{"compound": "WZ InP", "method": "DD-PBE0", "computed largest gap near EF [eV]": 1.309, "computed highest occupied to lowest unoccupied eigenvalue gap [eV]": 1.309, "lab value": "InP (wurtzite, P63mc): band gap 1.49 eV (nanostructure, 10 K, transient Rayleigh scattering)"}